Computed values

1. NaBO2 in R-3c: r2SCAN0 lattice parameter a 11.805 Å, lattice constant c 6.314 Å [expt.: a = 11.925, c = 6.439 Å (X-ray diffraction)]
2. half-Heusler PtSnTi: RPBE ΔE_f -0.8 eV/atom
3. B19 PdTi: revTPSS ΔE_f -0.5 eV/atom
4. AlB2-type B₂Y: r2SCAN lattice parameter a 3.300 Å, lattice constant c 3.862 Å [expt.: a = 3.304, c = 3.843 Å (polycrystal, X-ray diffraction)]
5. B2 GaNi in Pm3̄m, cubic: r2SCAN+D4 atomic volume 12 Å^3/atom [expt.: volume 12.02 Å³/atom (diffraction)]
6. BaCoF₄ in Cmc2₁, orthorhombic: r2SCAN lattice parameter a 4.202 Å, unit cell dimension b 14.491 Å, lattice constant c 5.845 Å [expt.: a = 4.217, b = 14.657, c = 5.866 Å (296 K, diffraction, on the paper's own axes)]
7. Ag₂KS₃Sb in P1̄, triclinic, using the r²SCAN-relaxed structure: HSE06 calculated band-gap energy 2.6 eV
8. SrTa2O6 in Pnma: HSE06, corrected for spin-orbit coupling calculated band-gap energy 4.8 eV [expt.: band gap 4.4 eV (orthorhombic)]
9. ISbSe in Pnma, orthorhombic: PBE+D3 (remark: the highest polar mode's) long-wavelength transverse optical (TO) phonon frequency 206 1/cm
10. ISSc in Pmmn, orthorhombic: HSE06 calculated minimum direct energy gap 2.91 eV
11. BrOTi in Pmmn, orthorhombic, at the r2SCAN+U+rVV10 geometry: TASK calculated band-gap energy 0.3 eV [expt.: band gap 1.65 eV (bulk)]
12. As₂BaMn₂ in I4/mmm, tetragonal: r2SCAN atomic volume 24 Å^3/atom
13. cubic Br₄Ti: r2SCAN+rVV10 atomic volume 34 Å^3/atom [expt.: volume 35.67 Å³/atom (diffraction)]
14. spinel Cr₂Se₄Zn: optB88-vdW local spin moment on Cr 2.84 Bohr magnetons [expt.: ordered moment 3 μB (for Cr, 4.2 K)]
15. hexagonal CrH: r2SCAN0 local spin moment on Cr 3.24 Bohr magnetons
16. CdSb-type SbZn: PBE atomic volume 25 Å^3/atom [expt.: volume 24.41 Å³/atom (diffraction)]